First-principles data

- IrGaS (Pmn21, #31): PBEsol formation energy per atom -0.48 eV per atom
- Rh7Pt (Fm-3m, #225): r²SCAN unit-cell parameter a 7.636 Å, calculated density 13.66 g/cm3, nearest-neighbor distance averaged over all atoms 2.700 Å
- In6WO12 (R-3, #148): r²SCAN unit-cell parameter a 9.518 Å, lattice parameter c 8.950 Å, calculated density 7.554 g/cm3, nearest-neighbor distance averaged over all atoms 2.020 Å, smallest first-neighbour distance of tungsten 1.926 Å, distance from tungsten to the furthest atom in its first coordination sphere 1.926 Å [measured: a = 9.472, c = 8.939 Å (diffraction)]
- trigonal BaSi2, at p = 2 GPa: r²SCAN unit-cell parameter a 4.021 Å, lattice parameter c 5.284 Å, calculated density 4.343 g/cm3, nearest-neighbor distance averaged over all atoms 2.700 Å, smallest first-neighbour distance of barium 3.281 Å, distance from barium to the furthest atom in its first coordination sphere 3.281 Å [measured: BaSi2 (high-pressure form, EuGe2 type, P-3m1): a = 4.047, c = 5.33 Å (X-ray diffraction), density = 4.26 g/cm³]
- ZrTa2SiC2 (P63mc): r²SCAN formation energy per atom -0.75 eV per atom
- InAlPAs (R3m, #160), at p = 1 GPa: TPSSh theoretical E_gap 2.02 eV
- SbAl3P4 (P3m1, #156): PBEsol average volume per atom 22.6 Å^3/atom
- MnSnTaS6 (P3m1, #156): PBEsol+DMFT highest long-lived on-site d-electron moment in the paramagnetic (PM) phase 3.041 μ_B, max. instantaneous d moment 3.289 μ_B
- KInCl4 (I41/a, #88): r2SCAN+rVV10 (remark: doubtful) reciprocal of the direction-averaged inverse hole effective mass 2.591 m0
- In2PbI6 (R3, #146): PET-MAD-S 1.6 (machine-learned potential) (remark: without LO-TO splitting) maximum zone-center phonon frequency (no LO-TO splitting) 133 1/cm
- Heusler ZrPd2In: r²SCAN formation energy per atom -0.76 eV per atom
- beta-AgAlO2, (001)-plane biaxial strain: -3.6%: r2SCAN+D3(BJ) mean clamped-ion dielectric constant 3.973, zero-frequency electronic refractive index (directional average) 1.993